crystal; space group; system; experimental value; functional; remark; result
FeGe2SbO8; Pm; -; -; r2SCAN+U; -; magnetic moment per atom 0.00 μB/atom
Mn2PN3; Cmc21; -; -; r2SCAN; -; "density 4.61 g/cm3; cohesive energy (E_coh) 4.71 eV per atom"
Th2Sn; P63/mmc; -; -; r2SCAN; -; magnetic moment per atom 0.00 μB/atom
Rb5Sc3Mo2S10; C2/m; -; -; r2SCAN+rVV10; -; E_form -1.60 eV per atom
NaBa2ReO6; C2/m; -; -; PBE; -; magnetic moment per atom 0.00 μB/atom
AgRuF7; Imma; transition: Néel; -; PBE+U linear response; -; "Weiss temperature from linear-response exchange parameters -67 K; energy width of the spin-wave dispersion from a linear-response (LR) calculation 158 meV; magnon velocity from linear response 10.1 km s⁻¹"
Ag5Pb2O6; Cm; -; Ag5Pb2O6 (P-31m): volume = 15.03 Å³/atom (diffraction); r2SCAN; -; mean atomic volume 16.8 Å³ per atom
RbAuCO3; Fmmm; -; -; HSE06+D3; -; "computed smallest direct gap 2.57 eV; density 5.82 g/cm3"
Tl2V2HBr5; C2/m; -; -; r2SCAN+U+rVV10; -; mean atomic volume 26.5 Å³ per atom
germane (GeH4); P212121; -; -; r2SCAN+D4; -; computed electronic band gap 6.49 eV
KCoPt3O8; Cm; no spin; -; r2SCAN; -; E_form -0.95 eV per atom
SrNiF5; C2/m; -; -; r2SCAN+U; -; "largest local moment 0.91 Bohr magnetons; μ0M 0.00 T; lowest energy among non-FM spin configurations, referenced to FM -70 meV per magnetic atom"
GdYI5Br; P1; -; -; r2SCAN+rVV10; the magnetic order is undecided; "largest local moment 6.98 Bohr magnetons; μ0M 0.25 T; lowest energy among non-FM spin configurations, referenced to FM 0.0 meV per magnetic atom"
Rb6Ag2OS; Fm-3m; -; -; r2SCAN; -; "density 3.08 g/cm3; energy relative to competing phases 126 meV per atom; cohesive energy (E_coh) 2.17 eV per atom"
Ca2EuUN4; I4/mmm; -; -; r2SCAN; the magnetic order is undecided; magnetic moment per atom 0.88 μB/atom
WSbO5F; Cc; -; -; r2SCAN; -; computed smallest direct gap 3.58 eV
K3Ru2O8; R-3m; -; -; r2SCAN; -; E_form -1.38 eV per atom
PrPdPtB; P3212; -; -; PBE; -; E_form -0.78 eV per atom
rubidium monoxide (Rb2O); R-3m; -; -; r2SCAN+rVV10; -; "computed offset of the lowest direct gap above the band gap Eg in a free-standing single layer 0.35 eV; single-layer E_vac − E_VBM (E_vac − EF for a metal) 1.45 eV; vacuum level offset ΔE_vac between the two sides of an isolated layer 0.00 eV; computed band gap shift of the free-standing single layer relative to the bulk -0.93 eV; areal magnetization of an isolated monolayer 0 μB per nm²"
Li2CdSiS4; Pmn21; -; density = 2.88 g/cm³ (orthorhombic, X-ray density); r2SCAN; -; "density 2.84 g/cm3; energy relative to competing phases -33 meV per atom; cohesive energy (E_coh) 3.73 eV per atom"
CsCr3Se3; P63/m; -; -; PBE; -; magnetic moment per atom 0.00 μB/atom
MnFeSiN3; Cc; -; -; r2SCAN; -; "density 4.60 g/cm3; energy relative to competing phases 30 meV per atom; cohesive energy (E_coh) 5.20 eV per atom"
Ba2AuBi; Fm-3m; -; -; r2SCAN+rVV10; -; E_form -1.03 eV per atom
LiScSe2; I-42d; -; -; r2SCAN; -; magnetic moment per atom 0.00 μB/atom